NbOsSb (space group P-62m, no. 189)
functional: r2SCAN
mean atomic volume: 18.0 A^3/atom

Ga7K2Sn (space group P-4m2, no. 115)
functional: r2SCAN+rVV10
mean atomic volume: 22.2 A^3/atom

CsO6TaW (space group P4122, no. 91)
functional: r2SCAN
mean atomic volume: 15.6 A^3/atom

BiInO3 (space group Pnma, no. 62)
functional: r2SCAN
mean atomic volume: 13.7 A^3/atom
measured: volume 13.99 Å³/atom (diffraction)

CuKRbTe4V (space group P2/c, no. 13)
functional: r2SCAN+rVV10
mean atomic volume: 33.6 A^3/atom

As2NaNbSi10Ti4Zr (space group Amm2, no. 38)
functional: PBEsol
mean atomic volume: 15.8 A^3/atom

ScCuSi (space group P63/mmc)
functional: r2SCAN
mean atomic volume: 15.9 A^3/atom

Ba2Bi4Li4Sr (space group Immm, no. 71)
functional: r2SCAN+rVV10
mean atomic volume: 28.9 A^3/atom

Cd3Cs2S4 (space group C222, no. 21)
functional: r2SCAN
mean atomic volume: 29.9 A^3/atom

MoAg55Al8 (space group P4/mmm)
functional: revTPSS
mean atomic volume: 16.4 A^3/atom

PdPtBi2Sb2 (space group P21)
functional: r2SCAN
mean atomic volume: 24.5 A^3/atom

In7P8Tl (space group R3m, no. 160)
functional: r2SCAN+rVV10
mean atomic volume: 25.9 A^3/atom

K2Ag2PdTe3 (space group P-4m2)
functional: r2SCAN
mean atomic volume: 28.6 A^3/atom

P4Ti3 (space group R-3m, no. 166)
functional: r2SCAN
mean atomic volume: 16.7 A^3/atom

In17Li3N18 (space group Pm, no. 6)
functional: r2SCAN
mean atomic volume: 14.8 A^3/atom

FeMnSb (space group P4/nmm, no. 129)
functional: r2SCAN
mean atomic volume: 17.6 A^3/atom

BaS5Si2 (space group I-42d, no. 122)
functional: r2SCAN
mean atomic volume: 25.3 A^3/atom

AsCu2LiSe4 (space group I-4, no. 82)
functional: HSE06
mean atomic volume: 22.1 A^3/atom

Cd3Hf5O13 (space group R-3, no. 148)
functional: r2SCAN
mean atomic volume: 12.7 A^3/atom

Ga5Pu3O12 (space group Ia-3d)
functional: r2SCAN
mean atomic volume: 12.3 A^3/atom

Ba3Bi3Ge2H3O3 (space group C2/m, no. 12)
functional: r2SCAN+rVV10
mean atomic volume: 23.8 A^3/atom

Pd2Se (space group Pnma)
functional: r2SCAN
mean atomic volume: 16.6 A^3/atom

GdNbO6Ti (space group Pnc2, no. 30)
functional: r2SCAN
mean atomic volume: 12.0 A^3/atom

CaLi3N4PSr (space group P21/m, no. 11)
functional: HSE06
mean atomic volume: 11.6 A^3/atom

WNi6In (space group P-3m1)
functional: r2SCAN
mean atomic volume: 12.1 A^3/atom

Al3N4Y (space group Pmc21, no. 26)
functional: r2SCAN
mean atomic volume: 12.0 A^3/atom

AuBe2Cu2 (space group I4/mmm, no. 139)
functional: r2SCAN
mean atomic volume: 11.2 A^3/atom

B7C3LaN4 (space group P63/m, no. 176)
functional: r2SCAN
mean atomic volume: 12.7 A^3/atom

Bi2O6Te (space group Cmce, no. 64)
functional: r2SCAN
mean atomic volume: 13.4 A^3/atom

AsNi3Sb (space group Pnma, no. 62)
functional: r2SCAN
mean atomic volume: 14.2 A^3/atom

GeLi2S4Sn (space group Cm, no. 8)
functional: r2SCAN
mean atomic volume: 21.7 A^3/atom

BiLa6Ni2 (space group Immm, no. 71)
functional: r2SCAN
mean atomic volume: 30.5 A^3/atom